{"compound": "Hg2ZnSe3", "space_group": "C2, No. 5", "method": "PET-OMat-S (machine-learned potential)", "remark": "without LO-TO splitting", "ω_max(Γ) [cm-1]": 225}
{"compound": "Ba4InNbO8", "space_group": "C2/m, No. 12", "system": "(100)-plane biaxial strain: +3%, cell clamped out of plane", "method": "DFT (PBE)", "calculated minimum direct energy gap [eV]": 2.943}
{"compound": "Mg10TlAs", "space_group": "Amm2", "system": "on the lattice of Mg10AlAs", "method": "DFT (PBEsol)", "average distance from each atom to its closest neighbor [angstrom]": 3.014, "mean bond length between the Tl site and its 12 nearest neighbours [angstrom]": 3.132}
{"compound": "BaSrFeBiSe6", "space_group": "F-43m, No. 216", "method": "DFT (PBE)", "atomic volume [Å³ per atom]": 28.6}
{"compound": "ordered MoS0.5Se0.5Te", "space_group": "Cm, No. 8", "system": "applied [100]–[010] shear of +2.25%", "method": "rVV10", "average distance from each atom to its closest neighbor [angstrom]": 2.568, "shortest center-to-vertex distance in the Te coordination polyhedron [angstrom]": 2.736, "maximum distance from Te to its first-shell neighbors [angstrom]": 2.773}
{"compound": "Cd3Tl", "space_group": "R-3m, No. 166", "method": "MACE-MPA-0 (machine-learned potential)", "softest optical mode frequency at q = 0 (negative if unstable) [cm-1]": 17.06}
{"compound": "BeF2", "space_group": "Fm-3m, No. 225", "method": "PET-OMat-S (machine-learned potential)", "atomic volume [Å³ per atom]": 8.0, "experimental value": "BeF2 (P6222): volume = 12.43 Å³/atom (diffraction)"}
{"compound": "Mg3ZnO4", "space_group": "Pm-3m", "method": "PBE0", "calculated minimum direct energy gap [eV]": 5.969}